DFT results

compound	symmetry	system	theory	volume per atom [Å^3/atom]	expt.
rhombohedral GaSnN2	R-3m	7.5 GPa	GGA-PBE	11.7	-
tetragonal BiOBr	-	under biaxial strain of +2.4% in the (001) plane	PBE+D3(BJ)	21.1	unstrained BiOBr (P4/nmm): volume 20.64 Å³/atom (diffraction)
Ni2Ge	P63/mmc	-1% biaxial strain in the (0001) plane	BLYP	12.6	-
BiInTa2Se8	P2	at 1 GPa	optB88-vdW	25.8	-
κ-Al2O3	-	under biaxial strain of +2% in the (001) plane	r²SCAN	9.2	unstrained Al2O3 (Pna21): volume 8.97 Å³/atom (diffraction)
Co3NiSi8	Pm-3m	at 12 GPa	SevenNet-0 (machine-learned potential)	12.1	-
hexagonal MoSSe	P6_3mc	-	PBE+D3(BJ)	18.4	-
cubic RuAl	P2_13	-	PET-MAD-S 1.6 (machine-learned potential)	13.8	RuAl (Pm-3m): volume 13.39 Å³/atom (diffraction)
tetragonal HgSnSTe	P4/mmm	4 GPa	GGA-PBE	25.5	-
NbMnC	Pnc2	+1.2% uniaxial strain along [001]	SevenNet-0 (machine-learned potential)	11.9	-
tetragonal Sr2RuSnO6	I4/m	[001] axis strained uniaxially by -0.5%	GGA-PBEsol	12.6	-
tetragonal Ag4GeSe2S2	P-42_1m	-	GGA-PBEsol	21.0	-